crystal; space group; system; method; remark; result; experimental value
ordered Si₀.₅Ge₀.₅; #51; 1.5 GPa; GFN1-xTB (tight binding); without LO-TO splitting; top optical phonon 450 cm⁻¹; Si0.5Ge0.5 (diamond-type random alloy, Fd-3m): highest zone-centre phonon 490 cm⁻¹ (film, 300 K, Raman scattering)
O₇Sc₂SiTi; #8; uniaxial strain ∥ [100]: +0.5%; optB88-vdW; -; computed smallest direct gap 4.198 eV; -
TiSnSi2O8; Immm; -; SevenNet-0 (machine-learned potential); without LO-TO splitting; top optical phonon 854 cm⁻¹; -
ordered Hf₀.₈Zr₀.₂N; #87; +1.6% (001) biaxial strain; DFT-r2SCAN; -; "density of states within about 0.2 eV of the Fermi level 0.309 states/eV per atom; mean in-plane stress, positive in tension 9.828 GPa"; -
H₆KLaMg; #156; -; DFT-r2SCAN; doubtful; mean electron mass 1.15 electron masses; -
iron distannide; #69; -; rSCAN; -; net moment 0.00 μB per atom; -
Fe2Ni; P-3m1; -3.6% biaxial strain in the (0001) plane; TPSS; -; "density of states within about 0.2 eV of the Fermi level 1.124 states/eV per atom; mean Fermi velocity 2.908 10⁵ m/s; spin polarisation near the Fermi level -58.41 %; largest spin moment on one atom 2.476 μB"; -
O₈TiWZr₂; #6; -; r2SCAN+rVV10; -; largest spin moment on one atom 1.394 μB; -
lithium indium telluride; #160; -; MACE-MPA-0 (machine-learned potential); without LO-TO splitting; top optical phonon 374 cm⁻¹; -
4H-silicon carbide; #186; -; PBE0; -; computed band gap 4.08 eV; band gap 3.27 eV (4H)
FeMnNi₂; #123; -; DFT (LDA); -; "density of states within about 0.2 eV of the Fermi level 0.945 states/eV per atom; mean Fermi velocity 3.077 10⁵ m/s; spin polarisation near the Fermi level -31.77 %; largest spin moment on one atom 3.093 μB"; -
CoNbTe₂; -; freestanding sheet; DFT-PBE; -; work function 4.37 eV; -
O₆Sr₂TiZr; #225; cell parameters taken from Ba₂ZrTiO₆; GW (G₀W₀@PBE); -; computed band gap 3.70 eV; -
CaCdZn10; P6/mmm; -; DFT (LDA); doubtful; density of states within about 0.4 eV of the Fermi level 0.343 states/eV per atom; -
Ba₃O₉TaTi₂; #123; -2% (001) biaxial strain; DFT-r2SCAN; -; "lattice constant a 3.953 Å; lattice constant c 12.36 Å; density 7.160 g/cm³; mean distance to the nearest neighbour 2.140 Å; shortest distance from Ta to its first shell of neighbours 1.977 Å; longest distance from Ta to its first shell of neighbours 2.008 Å"; -
RuO2; Pa-3; -; DFT-PBEsol; -; energy of formation -1.07 eV per atom; RuO2 (P42/mnm): formation enthalpy -72.8 kcal/mol (298 K)
C₅Ti₄W; #166; -0.8% (0001) biaxial strain; MACE-MPA-0 (machine-learned potential); -; volume 10.1 Å³ per atom; -
Li2V6O13; C2/m; -; PBE+U; -; energy of formation -2.43 eV per atom; -
cubic BaTiO3; Pm-3m; -; MACE-MPA-0 (machine-learned potential); -; volume 13.1 Å³ per atom; volume 12.87 Å³/atom (diffraction)
GaIn₂S₃Se; #156; 3 GPa; PBE+D3(BJ); -; density of states within about 0.2 eV of the Fermi level 0.442 states/eV per atom; -
Re3Ir; I4/mmm; +1% biaxial strain in the (001) plane; DFT-r2SCAN; -; "density of states within about 0.2 eV of the Fermi level 0.730 states/eV per atom; mean Fermi velocity 5.794 10⁵ m/s; energy relative to the unstrained cell 6.025 meV/atom; mean in-plane stress, positive in tension 6.333 GPa"; -
RuSeTe; #31; -; DFT-PBE; -; computed smallest direct gap 1.042 eV; -
AlBN2; P-3m1; at 1.5 GPa; HSE06@PBE; -; computed band gap 3.27 eV; -
cesium hexabromopalladate(IV); #225; cell parameters taken from Cs₂PdI₆; PET-MAD-S 1.6+D3(BJ) (machine-learned potential); -; lowest optical phonon at the zone centre (negative if imaginary) 32.35 cm⁻¹; -
rock salt germanium selenide; #225; 2 GPa; DFT-r2SCAN; -; "lattice constant a 5.561 Å; density 5.854 g/cm³; mean distance to the nearest neighbour 2.781 Å; shortest distance from Ge to another atom 2.781 Å"; "GeSe (Pnma) at ambient pressure: density 5.6 g/cm³; GeSe (high-temperature cubic B1, Fm-3m) at ambient pressure: a = 5.73 Å"
Ti2PBr; P-6m2; +2% biaxial strain in the (0001) plane, other dimensions held; DFT (LDA); -; computed band gap 0.00 eV; -
gallium phosphide; #166; +0.5% (11-20) biaxial strain; DFT-PBEsol; doubtful; mean electron mass 0.26 electron masses; unstrained GaP (zincblende, F-43m): electron mass 0.35 m_e (X minimum)
ordered HgS₀.₅Se₀.₅; #156; -1.2% (0001) biaxial strain; DFT-PBEsol; -; lowest optical phonon at the zone centre (negative if imaginary) 20.85 cm⁻¹; -
Br₂PbSbSc; #187; -; DFT-HSE06; -; computed band gap 1.12 eV; -
pyroxene Ge₂NaO₆V; -; -; PBE+U; -; computed gap between filled and empty bands at the mesh's k-points, which can be wider than the band gap (0 if under 0.1 eV) 2.04 eV; -
antiperovskite CFe₃Ga; -; FM ordering; DFT-r2SCAN; -; net moment 1.08 μB per atom; -
lead zirconate; #38; -; HSE06@PBE; -; computed smallest direct gap 3.953 eV; -